Simulation summary

Q: What does r2SCAN+rVV10 give for trigonal ReWTe₄ (space group P3̄m1, no. 164) (superlattice with a 2 + 2 repeat)?
A: The formation energy from the elements is 0.04 eV per atom.

Task: estimate the PBEsol result for tetragonal Fe₃CoIn₄ (space group P4/mmm, no. 123) (remark: doubtful).
Answer: formation energy from the elements 0.24 eV per atom

Q: What does PBEsol give for tetragonal Cr₄Ga (space group I4/m, no. 87)?
A: The formation energy from the elements is -0.02 eV per atom.

Q: What does MACE-MPA-0+D3(BJ) (machine-learned potential) give for a two-dimensional (2D) nanosheet of InGaSe₂?
A: The formation energy from the elements is -0.47 eV per atom.

Q: What does PET-OMat-S (machine-learned potential) give for hexagonal Ir₄GaSn₂Pb (space group P6̄m2, no. 187) (superlattice with a 1 + 1 repeat)?
A: The formation energy from the elements is -0.07 eV per atom.

Q: What does PBEsol give for monoclinic ZrTiGaC (space group Pm, no. 6) (superlattice with a 2 + 2 repeat)?
A: The formation energy from the elements is -0.76 eV per atom.

Task: estimate the rSCAN result for Ti6AlSn (space group P-6m2) (1 + 1 superlattice) (remark: doubtful: it includes the strain energy of another functional's geometry).
Answer: formation energy from the elements -0.31 eV per atom

Q: What does MS-PBEl give for trigonal Ru₃P₂ (space group P3̄m1, no. 164) (remark: doubtful: it includes the strain energy of another functional's geometry)?
A: The formation energy from the elements is -0.44 eV per atom.

In the lab, AgInTe2 (I-42d) shows a formation enthalpy of -0.298 eV per atom (at 298 K, by electromotive force measurements).
Q: What does PET-OMat-S (machine-learned potential) give for orthorhombic AgInTe₂ (space group Pmn2₁, no. 31)?
A: The formation energy from the elements is -0.26 eV per atom.

Q: What does PBEsol give for orthorhombic SrYLuH₈ (space group Pmmm, no. 47) (superlattice with a 1 + 1 repeat)?
A: The formation energy from the elements is -0.41 eV per atom.

Q: What does HSE06 give for orthorhombic Al₂NbVO₈ (space group Pmma, no. 51) (superlattice with a 2 + 2 repeat)?
A: The formation energy from the elements is -2.69 eV per atom.

Task: estimate the PBEsol result for monoclinic Ta₄Pt₄SiGe₃ (space group Pm, no. 6).
Answer: formation energy from the elements -0.54 eV per atom

Task: estimate the RPA@r2SCAN result for orthorhombic ScCoBC (space group Pmm2, no. 25) (superlattice with a 1 + 1 repeat) (remark: doubtful: it includes the strain energy of another functional's geometry).
Answer: formation energy from the elements -0.28 eV per atom

Q: What does PBEsol give for tetragonal Sc₂AuCd (space group P4/mmm, no. 123)?
A: The formation energy from the elements is -0.59 eV per atom.

Q: What does PET-OMat-S (machine-learned potential) give for monoclinic Fe₃CoPd₂ (space group P2/m, no. 10)?
A: The formation energy from the elements is -0.03 eV per atom.

Q: What does LDA give for tetragonal CuRuAl₂ (space group P4/mmm, no. 123) (superlattice with a 4 + 4 repeat) (remark: doubtful: it includes the strain energy of another functional's geometry)?
A: The formation energy from the elements is -0.44 eV per atom.

Q: What does r2SCAN give for cubic Cr₆CoRh (space group Pm3̄, no. 200) (superlattice with a 1 + 1 repeat)?
A: The formation energy from the elements is 0.29 eV per atom.

Task: estimate the OFR2 result for MgCdScN (space group P2/m) (1 + 1 superlattice) (remark: doubtful: it includes the strain energy of another functional's geometry).
Answer: formation energy from the elements -0.08 eV per atom

Q: What does r2SCAN+SOC give for tetragonal NbPt₃ (space group I4/mmm, no. 139) (remark: doubtful: it includes the strain energy of another functional's geometry)?
A: The formation energy from the elements is -0.68 eV per atom.

Task: estimate the PBEsol result for orthorhombic VWNi₈ (space group Pmmm, no. 47) (superlattice with a 1 + 1 repeat).
Answer: formation energy from the elements -0.07 eV per atom

Task: estimate the r2SCAN result for orthorhombic Mg₂SnGeO₆ (space group Amm2, no. 38) (superlattice with a 2 + 2 repeat).
Answer: formation energy from the elements -2.22 eV per atom

Q: What does MACE-MPA-0 (machine-learned potential) give for Co2HfGe2 (space group I4/mmm)?
A: The formation energy from the elements is -0.42 eV per atom.

Q: What does HSE06 give for rhombohedral BiInAs₂ (space group R3m, no. 160) (remark: doubtful: it includes the strain energy of another functional's geometry)?
A: The formation energy from the elements is 0.06 eV per atom.

Q: What does SevenNet-l3i5 (machine-learned potential) give for tetragonal Th₂CuAgAs₂O₂ (space group P4̄m2, no. 115)?
A: The formation energy from the elements is -1.85 eV per atom.